Computed values

MnAl2O4 spinel (Fd-3m) (on the lattice of MnFe2O4) was studied in PBE, where its total magnetic moment per atom equals 0.71 μ_B/atom.
Within PBEsol, Gd2TiN3 (Immm) (-1% (100) biaxial strain) is found to have a total magnetic moment per atom of 2.30 μ_B/atom.
Within PBE, HfV2Ni9 (R-3m) is found to have a total magnetic moment per atom of 0.07 μ_B/atom.
In experiments on Fe0.5Pd0.5 (alloy, Fm-3m), the saturation moment per atom is 1.586 μB. Within PW91, PdFe (Pm-3m) (remark: not the ground state) is found to have a total magnetic moment per atom of 1.66 μ_B/atom.
Within RPBE, AlMn (Pm-3m) (remark: not the ground state) is found to have a total magnetic moment per atom of 0.00 μ_B/atom.
NiNbO4 (P2/c) was studied in PBEsol, where its total magnetic moment per atom equals 0.17 μ_B/atom.
Co2NiZn (P4/mmm) was studied in r2SCAN, where its total magnetic moment per atom equals 1.03 μ_B/atom.
CaCo2As2 (I4/mmm) was studied in r2SCAN, where its total magnetic moment per atom equals 0.33 μ_B/atom.
Within PBE, Cs2MnSnTe4 (Fddd) (+2.4% uniaxial strain along [010]) is found to have a total magnetic moment per atom of 0.62 μ_B/atom.
A sheet of FeBr2 (+1% biaxial strain in its plane) was studied in PBEsol, where its total magnetic moment per atom equals 1.33 μ_B/atom.
VRuNb2O8 (Immm) (-1% (001) biaxial strain) was studied in PBEsol (remark: doubtful), where its total magnetic moment per atom equals 0.04 μ_B/atom.
Mn5S8 (C2/m) was studied in RPBE, where its total magnetic moment per atom equals 0.16 μ_B/atom.